DFT results

Compound & Space group & Functional & Remark & Result & measured \\
\hline
orthorhombic perovskite CaVO3 & - & HSE06 & - & high-frequency dielectric constant ε∞ 5.76; index of refraction (n) 2.40; birefringence 0.112; reflectivity below the band gap 0.170; electronic polarizability 7.89 Å³ per formula unit & - \\
Rb3BiO3 & No. 198 & r²SCAN & - & high-frequency dielectric constant ε∞ 3.07; ε_ionic 4.45; index of refraction (n) 1.75; birefringence 0.000; reflectivity below the band gap 0.075; electronic polarizability 16.5 Å³ per formula unit & - \\
Ba2PdZrO6 & No. 225 & r²SCAN & - & high-frequency dielectric constant ε∞ 6.43; ε_ionic 17.7; index of refraction (n) 2.54; birefringence 0.000; reflectivity below the band gap 0.189; electronic polarizability 21.1 Å³ per formula unit & - \\
AgGaO2 & No. 160 & HSE06 & - & high-frequency dielectric constant ε∞ 4.99; index of refraction (n) 2.23; birefringence 0.073; reflectivity below the band gap 0.146; electronic polarizability 6.33 Å³ per formula unit & - \\
Dion–Jacobson layered perovskite CsSr2Nb3O10 & - & HSE06 & - & high-frequency dielectric constant ε∞ 4.02; index of refraction (n) 2.01; birefringence 0.097; reflectivity below the band gap 0.112; electronic polarizability 28.7 Å³ per formula unit & - \\
Ca2BiO2(AsO4) & Cmc21 & r²SCAN & - & high-frequency dielectric constant ε∞ 3.54; ε_ionic 8.20; index of refraction (n) 1.88; birefringence 0.133; reflectivity below the band gap 0.094; electronic polarizability 16.1 Å³ per formula unit & - \\
Cu2ZnGeTe2S2 & C2 & r²SCAN & - & high-frequency dielectric constant ε∞ 11.8; ε_ionic 2.50; index of refraction (n) 3.43; birefringence 0.337; reflectivity below the band gap 0.301; electronic polarizability 33.6 Å³ per formula unit & - \\
AgMgInSe3 & Cm & r²SCAN and r²SCAN+rVV10 & - & high-frequency dielectric constant ε∞ 6.38; ε_ionic 2.68; index of refraction (n) 2.53; birefringence 0.057; reflectivity below the band gap 0.187; electronic polarizability 24.9 Å³ per formula unit & - \\
NiSeO4 & No. 63 & HSE06 & - & high-frequency dielectric constant ε∞ 3.37; index of refraction (n) 1.84; birefringence 0.044; reflectivity below the band gap 0.087; electronic polarizability 7.40 Å³ per formula unit & - \\
CaZnSiO4·H2O & Cc & r²SCAN & - & high-frequency dielectric constant ε∞ 2.86; ε_ionic 4.52; index of refraction (n) 1.69; birefringence 0.004; reflectivity below the band gap 0.066; electronic polarizability 9.74 Å³ per formula unit & refractive index 1.667 (clinohedrite, at 589 nm, single value for biaxial crystal), size of the birefringence 0.007 (clinohedrite, single crystal, at 589 nm) \\
CaB2N2H10 & No. 5 & r²SCAN and r²SCAN+rVV10 & - & high-frequency dielectric constant ε∞ 2.81; ε_ionic 2.69; index of refraction (n) 1.68; birefringence 0.043; reflectivity below the band gap 0.064; electronic polarizability 10.8 Å³ per formula unit & - \\
InTaF6 & No. 225 & r²SCAN & has imaginary modes & high-frequency dielectric constant ε∞ 2.03; ε_ionic 7.04; index of refraction (n) 1.43; birefringence 0.000; reflectivity below the band gap 0.031; electronic polarizability 12.6 Å³ per formula unit & - \\
Cs2LiScCl6 & No. 166 & HSE06 & - & high-frequency dielectric constant ε∞ 2.89; index of refraction (n) 1.70; birefringence 0.006; reflectivity below the band gap 0.067; electronic polarizability 24.8 Å³ per formula unit & - \\
MnPtTeO6 & No. 163 & r²SCAN+U and HSE06 & - & high-frequency dielectric constant ε∞ 4.73; ε_ionic 5.79; index of refraction (n) 2.17; birefringence 0.361; reflectivity below the band gap 0.137; electronic polarizability 14.1 Å³ per formula unit & - \\
rorisite (CaClF) & - & HSE06 & - & high-frequency dielectric constant ε∞ 2.82; index of refraction (n) 1.68; birefringence 0.030; reflectivity below the band gap 0.064; electronic polarizability 4.63 Å³ per formula unit & refractive index 1.668 (at 589 nm, in the basal plane) \\
MgHgSeS & No. 160 & r²SCAN and r²SCAN+rVV10 & - & high-frequency dielectric constant ε∞ 6.60; ε_ionic 5.76; index of refraction (n) 2.57; birefringence 0.195; reflectivity below the band gap 0.193; electronic polarizability 16.0 Å³ per formula unit & - \\
BaAgBiSe3 & No. 11 & r²SCAN and r²SCAN+rVV10 & - & high-frequency dielectric constant ε∞ 8.61; ε_ionic 23.0; index of refraction (n) 2.93; birefringence 0.447; reflectivity below the band gap 0.242; electronic polarizability 29.4 Å³ per formula unit & - \\
CaMg2MoN4 & No. 31 & HSE06 & - & high-frequency dielectric constant ε∞ 4.74; index of refraction (n) 2.18; birefringence 0.053; reflectivity below the band gap 0.137; electronic polarizability 14.8 Å³ per formula unit & - \\
Cu2Ta4O11 & No. 15 & HSE06 & - & high-frequency dielectric constant ε∞ 5.05; index of refraction (n) 2.25; birefringence 0.089; reflectivity below the band gap 0.148; electronic polarizability 28.6 Å³ per formula unit & - \\
LiScP2O7 & No. 4 & r²SCAN & - & high-frequency dielectric constant ε∞ 2.67; ε_ionic 4.22; index of refraction (n) 1.63; birefringence 0.037; reflectivity below the band gap 0.058; electronic polarizability 11.8 Å³ per formula unit & - \\
hexagonal perovskite RbMgH3 & P63/mmc & r²SCAN & - & high-frequency dielectric constant ε∞ 3.29; ε_ionic 4.63; index of refraction (n) 1.81; birefringence 0.006; reflectivity below the band gap 0.084; electronic polarizability 7.37 Å³ per formula unit & - \\
LaGaOSe2 & No. 29 & r²SCAN & - & high-frequency dielectric constant ε∞ 6.30; ε_ionic 9.36; index of refraction (n) 2.51; birefringence 0.088; reflectivity below the band gap 0.185; electronic polarizability 16.8 Å³ per formula unit & - \\
SrY2O4 & Cmcm & HSE06 & - & high-frequency dielectric constant ε∞ 3.64; index of refraction (n) 1.91; birefringence 0.065; reflectivity below the band gap 0.097; electronic polarizability 11.6 Å³ per formula unit & - \\
BaSiF6 & R-3m & HSE06 & - & high-frequency dielectric constant ε∞ 2.12; index of refraction (n) 1.46; birefringence 0.023; reflectivity below the band gap 0.035; electronic polarizability 6.78 Å³ per formula unit & - \\